Computed values

Within rev-vdW-DF2, Ni$_3$Pt$_3$Co$_2$ [Pm, monoclinic] is found to have a net spin moment of 0.85 μB per atom. CrS (chromous sulfide) [P6$_3$/mmc, hexagonal] was studied in r²SCAN+SOC (remark: not the ground state), where its net spin moment equals 1.99 μB per atom. Within HSE12s, MnGe (manganese monogermanide) [P6/mmm, hexagonal] (spins ferromagnetic) is found to have a net spin moment of 2.03 μB per atom. In experiments on MnGe (cubic B20 (FeSi type), P213), the saturation moment per atom is 1 μB (ceramic, high-field magnetisation). CoTlF$_6$ [R$\bar{3}$, rhombohedral] was studied in LDA, where its net spin moment equals 0.50 μB per atom. Ni2Si [Fm-3m] (on the lattice of Pd2Si) was studied in HSE, where its net spin moment equals 0.00 μB per atom. Within GGA-PBEsol, Pt$_5$Pu [R3m, rhombohedral] is found to have a net spin moment of 0.00 μB per atom. Within WC, RhCrAs [P$\bar{6}$2m, hexagonal] (spins up-up-down) is found to have a net spin moment of 0.37 μB per atom. FeMnGe [Pmmn, orthorhombic] (at 6 GPa) was studied in HSE, where its net spin moment equals 2.19 μB per atom. Cu8Ti3 [C2/m] was studied in TM, where its net spin moment equals 0.08 μB per atom. Sn$_2$Co$_2$Cu [Pmma, orthorhombic] was studied in mBEEF (remark: doubtful: the run may have ended in a false, metastable or unconverged electronic or spin state), where its net spin moment equals 0.39 μB per atom. Hf4NbCrN6 [Amm2] was studied in r²SCAN (remark: doubtful: two programs disagree under PBEsol), where its net spin moment equals 0.29 μB per atom. rutile VO2 [P42/mnm] was studied in r²SCAN, where its net spin moment equals 0.33 μB per atom. CoPtMo [P2$_1$/m, monoclinic] was studied in r²SCAN, where its net spin moment equals 0.35 μB per atom. Within r²SCAN, Co5Ge [P-3m1] is found to have a net spin moment of 1.47 μB per atom. Ni2 P2 U1 [No. 139] was studied in rev-vdW-DF2, where its net spin moment equals 0.32 μB per atom. MgMoF6 [P-31c] (+1.6% biaxial strain in the (0001) plane, other dimensions held) was studied in HSE12s, where its net spin moment equals 0.25 μB per atom. Within SCAN, Ti$_2$WSe$_6$ [P$\bar{3}$1m, trigonal] is found to have a net spin moment of 0.22 μB per atom. Cu$_2$NiCo$_3$ [P4mm, tetragonal] (+1% biaxial strain in the (001) plane, other dimensions held) was studied in r²SCAN, where its net spin moment equals 1.04 μB per atom. Co3InSn2 [P4mm] was studied in vdW-DF-C09, where its net spin moment equals 0.60 μB per atom. Within PBEsol+SOC, NiPtCo$_2$ [P4/mmm, tetragonal] (-0.8% biaxial strain in the (001) plane) is found to have a net spin moment of 1.12 μB per atom. Within vdW-DF-cx, HfCuF$_6$ [R$\bar{3}$, rhombohedral] is found to have a net spin moment of 0.12 μB per atom. Within GGA-PBEsol, IrCo$_7$ [P$\bar{6}$m2, hexagonal] is found to have a net spin moment of 1.36 μB per atom. AuCuNi$_6$ [P2/m, monoclinic] was studied in GGA-PBEsol, where its net spin moment equals 0.39 μB per atom. Within GGA-PBEsol, cubic Laves phase uranium dialuminide (+0.8% uniaxial strain along [001]) is found to have a net spin moment of 0.77 μB per atom. Ba2CoMoO6 [Fm-3m] was studied in LDA+U, where its net spin moment equals 0.30 μB per atom. Within HSE, FeMnPt4Ni4 [P4mm] (remark: not the ground state) is found to have a net spin moment of 1.33 μB per atom. Cr$_2$Ti$_2$HfN$_5$ [R3m, rhombohedral] (+1.6% biaxial strain in the (0001) plane) was studied in GGA-PBEsol, where its net spin moment equals 0.49 μB per atom. Al$_4$Ni$_3$Co [P4/mmm, tetragonal] was studied in r²SCAN+SOC, where its net spin moment equals 0.16 μB per atom. TaNbV2O6 [R3] (spins ferromagnetic) was studied in r²SCAN, where its net spin moment equals 0.40 μB per atom. NiCO$_5$ [P1, triclinic] (spins up-up-down-down) was studied in HSE, where its net spin moment equals 0.00 μB per atom. Within HSE, Cu$_2$KRbF$_6$ [I422, tetragonal] (at 4 GPa) (remark: doubtful) is found to have a net spin moment of 0.20 μB per atom. Within r²SCAN+rVV10, CuCoWTi [Pm, monoclinic] is found to have a net spin moment of 0.18 μB per atom.